{"compound": "Au3Mg4", "space_group": "I4/mmm", "method": "r²SCAN", "cell volume per atom [Å³ per atom]": 18.5}
{"compound": "Ba2Y2Sn2O", "space_group": "I4/mmm, No. 139", "method": "r²SCAN", "cell volume per atom [Å³ per atom]": 30.5}
{"compound": "Ge3S2Te4", "space_group": "P3m1", "system": "+1% biaxial strain in the (0001) plane", "method": "rev-vdW-DF2", "cell volume per atom [Å³ per atom]": 25.2}
{"compound": "TiRu3Al5", "space_group": "Imm2", "system": "at 7.5 GPa", "method": "GGA-PBEsol", "cell volume per atom [Å³ per atom]": 15.8}
{"compound": "Sr2Bi2S7", "space_group": "Imma, No. 74", "system": "at 4 GPa", "method": "GGA-PBEsol", "cell volume per atom [Å³ per atom]": 24.0}
{"compound": "Yb3Ag2HgGe3", "space_group": "Cm, No. 8", "method": "SevenNet-l3i5 (machine-learned potential)", "cell volume per atom [Å³ per atom]": 22.0}
{"compound": "Ti3Te4", "space_group": "R-3, No. 148", "system": "-2% biaxial strain in the (0001) plane", "method": "PET-OMat-S (machine-learned potential)", "cell volume per atom [Å³ per atom]": 28.2}
{"compound": "Sr2Ni2As2N", "space_group": "C2/m, No. 12", "system": "+2% uniaxial strain along [001]", "method": "r²SCAN", "cell volume per atom [Å³ per atom]": 19.1}
{"compound": "Pb2Mg6Se4Te3S", "space_group": "Fmm2, No. 42", "system": "-1% biaxial strain in the (001) plane", "method": "GGA-PBEsol", "cell volume per atom [Å³ per atom]": 30.7}
{"compound": "Na2Sn3GeTe6", "space_group": "C2/m, No. 12", "method": "r²SCAN", "cell volume per atom [Å³ per atom]": 30.1}
{"compound": "AuBe5-type UNi5", "method": "LDA+SOC", "cell volume per atom [Å³ per atom]": 12.0}
{"compound": "AuAl", "space_group": "P21/m, No. 11", "method": "OFR2", "cell volume per atom [Å³ per atom]": 16.9}
{"compound": "La2CdPtO6", "space_group": "R-3", "system": "-2.4% uniaxial strain along [1-100]", "method": "GGA-PBEsol", "cell volume per atom [Å³ per atom]": 13.5}
{"compound": "ordered Hf3Sn0.5Si0.5", "space_group": "Pm-3, No. 200", "method": "MS-PBEl", "cell volume per atom [Å³ per atom]": 20.2}
{"compound": "B2 NiMn", "space_group": "Pm-3m, No. 221", "system": "+1% biaxial strain in the (001) plane", "observed": "unstrained NiMn (Pm-3m): volume = 13.23 Å³/atom (diffraction)", "method": "r²SCAN", "cell volume per atom [Å³ per atom]": 12.6}
{"compound": "In4BN4Sb", "space_group": "R3m, No. 160", "method": "rev-vdW-DF2", "cell volume per atom [Å³ per atom]": 16.6}
{"compound": "Fe3InSn2", "space_group": "P6/mmm, No. 191", "system": "at 12 GPa", "method": "MACE-MPA-0 (machine-learned potential)", "cell volume per atom [Å³ per atom]": 16.5}
{"compound": "SrCa3SiGe", "space_group": "Pmc21", "method": "MACE-MPA-0+D3(BJ) (machine-learned potential)", "cell volume per atom [Å³ per atom]": 27.7}
{"compound": "SnPbMg2Se2Te2", "space_group": "P3m1", "system": "-1% biaxial strain in the (0001) plane", "method": "r²SCAN", "cell volume per atom [Å³ per atom]": 31.6}
{"compound": "TiSn2S3Se3", "space_group": "R3, No. 146", "system": "-2% uniaxial strain along [11-20]", "method": "r2SCAN+D3(BJ)", "cell volume per atom [Å³ per atom]": 23.5}
{"compound": "Cd4Hg2SeTe5", "space_group": "Cm, No. 8", "system": "at 1 GPa", "method": "Stillinger-Weber (force field)", "cell volume per atom [Å³ per atom]": 32.1}
{"compound": "Ta2VMo5", "space_group": "I4/mmm, No. 139", "method": "GGA-PBEsol", "cell volume per atom [Å³ per atom]": 15.5}
{"compound": "TaMnPd2", "space_group": "I4/mmm, No. 139", "method": "PET-OMat-S (machine-learned potential)", "remark": "not the ground state", "cell volume per atom [Å³ per atom]": 15.1}
{"compound": "FeNbO3", "space_group": "R-3, No. 148", "method": "PET-OMat-S (machine-learned potential)", "cell volume per atom [Å³ per atom]": 11.7}